Computed values

1. Ca2Au9Zn3 (#21): r²SCAN minimum gold–zinc bond distance d_min 2.65 Å, shortest Zn–Zn distance 2.65 Å, shortest Au–Au distance 2.78 Å, minimum calcium–gold bond distance d_min 2.96 Å
2. Pd2Pt5Zn (#139): r²SCAN ΔE_f -0.22 eV per atom
3. Ra2H2Po (#139): r²SCAN shifted to the HSE06 gap with spin–orbit coupling long-wavelength limit of the optical refractive index n_∞ 2.39, electronic part of the relative permittivity (ε_el) 5.72, index of refraction n for 589 nm light 2.67, long-wavelength Δn 0.015, birefringence at 589 nm 0.054, E_onset (direct absorption, α = 1/μm) 1.85 eV
4. Fe6Ni5Pt (#65): r²SCAN Drude plasma frequency 6.25 eV, Fermi velocity v_F (rms) 5.34 ×10⁵ m/s, figure of merit ρ_0λ 8.26 ×10⁻¹⁶ Ω m², minimum plasma energy ħω_p 6.08 eV, Drude plasma energy (maximum over directions) 6.52 eV, ρ_0λ along the best axis 7.36 ×10⁻¹⁶ Ω m²
5. In2SiTe (#122): HSE06 calculated minimum direct energy gap 1.10 eV, calculated band-gap energy (incl. SOC) 0.94 eV, calculated smallest same-k valence-to-conduction gap with SOC 0.94 eV
6. Cu6Zn2Ge (#2): r²SCAN reflectivity at 450 nm 61 %, reflectivity at 550 nm 69 %, reflectivity at 633 nm 76 %, reflectivity at 650 nm 77 %
7. C14H10FNO2 (P-1): r²SCAN+rVV10 average volume per atom 9.2 Å^3/atom
8. TlFeS2 (#12): r²SCAN average volume per atom 24.5 Å^3/atom; vs observed: volume = 23.69 Å³/atom (diffraction)
9. MgCo2(PO4)2 (#15): r²SCAN+U average Mg Bader charge 1.79 e, average Co Bader charge 1.44 e, average P Bader charge 3.88 e, average O Bader charge -1.56 e
10. Zr2ZnSi (P21/m): r²SCAN real dielectric function ε_1(633 nm) 3.8, absorptive part ε_2 of the complex permittivity for 633 nm light 15
11. ScHf2Ga2 (#127): r²SCAN Drude plasma frequency 2.89 eV, Fermi velocity v_F (rms) 3.04 ×10⁵ m/s, figure of merit ρ_0λ 19.2 ×10⁻¹⁶ Ω m², minimum plasma energy ħω_p 2.82 eV, Drude plasma energy (maximum over directions) 3.03 eV, ρ_0λ along the best axis 16.5 ×10⁻¹⁶ Ω m²
12. Ca2Pd2Pt (#71): r²SCAN volume-normalized absorption cross section of a small nanosphere in water (400–700 nm) 16 μm²/μm³, volume-normalized absorption cross section of a small nanosphere in water (700–1350 nm) 6.7 μm²/μm³
13. CuMgP2O7 (#2): r²SCAN electron effective mass for density of states calculations 15 m₀, effective density of states for electrons at T = 300 K 1.4e+21 cm⁻³, energy offset of the next same-spin conduction band 0.02 eV, hole effective mass 8.3 m₀, hole DOS mass m_dh 7.5 m₀, effective density of states in the valence band at 300 K 5.1e+20 cm⁻³
14. Y6PN2S2 (C2/m): r²SCAN reflectivity at 450 nm 24 %, reflectivity at 550 nm 29 %, reflectivity at 633 nm 41 %, reflectivity at 650 nm 42 %
15. La2SnSe4 (#12): r²SCAN+rVV10 stiffness matrix element C11 39.5 GPa, stiffness matrix element C12 26.4 GPa, stiffness matrix element C13 29.8 GPa, stiffness matrix element C22 81.6 GPa, stiffness matrix element C23 37.9 GPa, stiffness matrix element C33 85.7 GPa
16. K4PaPu3Te8 (#166): r²SCAN+rVV10 Drude plasma frequency 0.24 eV, Fermi velocity v_F (rms) 0.29 ×10⁵ m/s, figure of merit ρ_0λ 328 ×10⁻¹⁶ Ω m², minimum plasma energy ħω_p 0.08 eV, Drude plasma energy (maximum over directions) 0.29 eV, ρ_0λ along the best axis 233 ×10⁻¹⁶ Ω m²
17. ordered ScHf0.25Zr0.75N2 (#166): r²SCAN (remark: metallic, and in good metals electrons carry most of the heat) Pugh ratio (K/G) 1.35, longitudinal acoustic velocity 8.45 km s⁻¹, transverse speed of sound 5.16 km s⁻¹, average sound velocity 5.70 km s⁻¹, Debye temperature 748 K, κ_ph,min 2.0 W m-1 K-1
18. CuInHfTe3 (#63): r²SCAN+rVV10 energy separation between the two highest valence bands 0.02 eV
19. CrRh4Pt4 (#139): r²SCAN ΔE_f -0.15 eV per atom
20. Cu4ZrSe4 (#121): r²SCAN ab-plane effective electron mass 0.36 m₀, m_e* along c 6.2 m₀
21. Zn2TiF8 (#12): r²SCAN electron effective mass for density of states calculations 6.5 m₀, effective density of states for electrons at T = 300 K 4.2e+20 cm⁻³, E_CB2 − E_CB1 0.12 eV, hole effective mass 3.5 m₀, hole DOS mass m_dh 13 m₀, effective density of states in the valence band at 300 K 1.1e+21 cm⁻³
22. C2H7FeO8P (P21/c): r²SCAN+U+rVV10 effective density of states in the valence band at 300 K 3.9e+21 cm⁻³, separation of the two highest valence bands in the VBM spin channel 0.00 eV, E_VBM − E_VBM(opposite spin) 0.01 eV
23. Ti2PtAuAl2 (#187): r²SCAN electronic DOS at the Fermi energy 0.43 per eV per atom
24. La5Ge3F (#140): r²SCAN Drude plasma frequency 1.67 eV, Fermi velocity v_F (rms) 2.01 ×10⁵ m/s, figure of merit ρ_0λ 39.3 ×10⁻¹⁶ Ω m², minimum plasma energy ħω_p 1.32 eV, Drude plasma energy (maximum over directions) 1.82 eV, ρ_0λ along the best axis 33.5 ×10⁻¹⁶ Ω m²
25. DyRhSn (P-62m): r²SCAN (remark: metallic, and in good metals electrons carry most of the heat) Pugh ratio (K/G) 2.64, longitudinal acoustic velocity 4.17 km s⁻¹, transverse speed of sound 2.09 km s⁻¹, average sound velocity 2.35 km s⁻¹, Debye temperature 254 K, κ_ph,min 0.62 W m-1 K-1
26. Ti3SeBr7 (P3): r²SCAN+U+rVV10 Ti 3d orbital occupancy per atom 2.5, titanium 3d band centre (filled states only, valence band top at zero) -2.13 eV, Se 4p orbital occupancy per atom 4.6, selenium 4p band centre (filled states only, valence band top at zero) -1.95 eV, Br 4p orbital occupancy per atom 5.4, bromine 4p band centre (filled states only, valence band top at zero) -3.00 eV
27. Pd2CuAl3 (#164): r²SCAN (remark: metallic, and in good metals electrons carry most of the heat) electronic heat conductivity λ_e at 300 K by the Wiedemann–Franz–Lorenz law 100 W m-1 K-1, Pugh ratio (K/G) 2.66, longitudinal acoustic velocity 5.80 km s⁻¹, transverse speed of sound 2.90 km s⁻¹, average sound velocity 3.26 km s⁻¹, Debye temperature 404 K, κ_ph,min 1.1 W m-1 K-1
28. NiRhZnGa (Pmmm): r²SCAN calculated E_gap 0.00 eV
29. Nb5In (#123): r²SCAN Nb 4d orbital occupancy per atom 4.2, Nb 4d-band center vs. E_F (occupied states) -1.75 eV, In 5s orbital occupancy per atom 1.0, In 5s-band center vs. E_F (occupied states) -6.30 eV, In 5p orbital occupancy per atom 2.2, In 5p-band center vs. E_F (occupied states) -2.70 eV
30. Cs3La2NpSe6 (#12): r²SCAN+rVV10 Np 5f orbital occupancy per atom 4.2, neptunium 5f band centre (filled states only, valence band top at zero) -0.29 eV, Se 4p orbital occupancy per atom 4.8, selenium 4p band centre (filled states only, valence band top at zero) -2.30 eV
31. Ca3C3Te (P-6m2): r²SCAN average volume per atom 20.5 Å^3/atom
32. Tl2PbMnCl8 (#10): HSE06 highest Mn on-site moment magnitude within atom-centered spheres 4.40 Bohr magnetons, highest Tl on-site moment magnitude within atom-centered spheres 0.27 Bohr magnetons, highest Cl on-site moment magnitude within atom-centered spheres 0.14 Bohr magnetons